vdW-DF-cx run on BiMnO3 [C2/c] (remark: without LO-TO splitting) finished: top optical phonon = 528 cm-1; vs measured: highest zone-centre phonon = 637.4 cm⁻¹ (300 K, Raman scattering)
vdW-DF2 run on Ag7PbP3S12 [P2_1/c, #14] (remark: it relaxed far from the starting structure) finished: calculated band gap = 1.46 eV; vs measured: Ag7PbP3S12 (monoclinic): band gap = 2.09 eV
MS2 run on TiCl4 (tetrachlorotitanium) [P2_1/c, #14] finished: calculated band gap = 3.83 eV
HSE06+D3 run on PbFe12O19 (lead hexaferrite) [P6_3/mmc, #194] (remark: D3 may have made this false) finished: volume = 10.6 Å³/atom; vs measured: volume = 10.44 Å³/atom (diffraction)
r2SCAN+rVV10 with independent particles and HSE06's gap, where absorption reaches 1 per μm run on Ba4Ge3S9Cl2 [P63], on the r2SCAN+rVV10 structure finished: calculated optical gap = 3.86 eV; vs measured: band gap = 2.91 eV (hexagonal)
DFT-r2SCAN run on NH4Cl [P-43m] finished: elastic constant C33 = 47.4 GPa, elastic constant C44 = 13.3 GPa, elastic constant C66 = 13.3 GPa
DFT-PBE run on SrGeO3 (strontium metagermanate) [Pm-3m, #221] finished: isotropic shear modulus = 116 GPa, isotropic Young's modulus = 280 GPa, isotropic Poisson's ratio = 0.206, elastic constant C11 = 277 GPa, elastic constant C12 = 99.2 GPa, elastic constant C13 = 99.2 GPa
revTPSS run on CrB (chromium monoboride) [Cmcm, #63] finished: volume = 8.2 Å³/atom; vs measured: volume = 8.55 Å³/atom (diffraction)